Simulation summary

According to PBEsol, intermetallic La4Zn4Al3In (Pm, No. 6) (-2.25% axial strain in the [100] direction) has a volume of 22.6 Å3/atom.

At the r2SCAN level, Ga2SeTe (Ima2, No. 46) (+1.5% biaxial strain parallel to (001)) shows a volume of 26.7 Å3/atom.

At the EAM (force field) level, intermetallic CoPt3 (Cmmm, No. 65) shows a volume of 14.0 Å3/atom. In the lab, CoPt3 (Pm-3m) shows a volume of 14.06 Å³/atom (diffraction).

According to optPBE-vdW, intermetallic Mg2Y3 (P4/mmm, No. 123) (at 4.5 GPa) has a volume of 25.9 Å3/atom.

At the HSE06 level, intermetallic Y5ScNi2Zn4 (C2/m, No. 12) (+2% biaxial strain parallel to (001)) shows a volume of 21.6 Å3/atom.

According to r2SCAN, intermetallic PtAgRu6 (P4/mmm, No. 123) has a volume of 14.1 Å3/atom.

According to rigid-ion Morse (force field), BaCa3O4 (Cmmm) (at 3 GPa) has a volume of 14.8 Å3/atom.

At the PBEsol level, intermetallic BaPd3Ni2 (P6/mmm, No. 191) shows a volume of 17.1 Å3/atom.